First-principles data

Task: estimate the PBE result for PtMn (P4/mmm) (remark: doubtful: the run may have ended in a false, metastable or unconverged electronic or spin state).
Answer: crystallographic density Dx 14.21 g cm⁻³, mean nearest-neighbor separation 2.719 angstrom, lattice parameter along the a axis 2.801 angstrom, lattice parameter c 3.725 angstrom and average distance from the Pt site to its 12 nearest neighbors 2.746 angstrom
Experiment gives PtMn (P4/mmm) a = 2.827, c = 3.669 Å (diffraction).

Q: What does PBEsol give for AgCrO₂ (silver chromite) (C2/m) (ε_biax = +0.75% in the (010) plane)?
A: The longest Cr–X distance (X = first-shell neighbor) is 1.980 angstrom and the relative change in the (010) interplanar spacing is -0.537 %.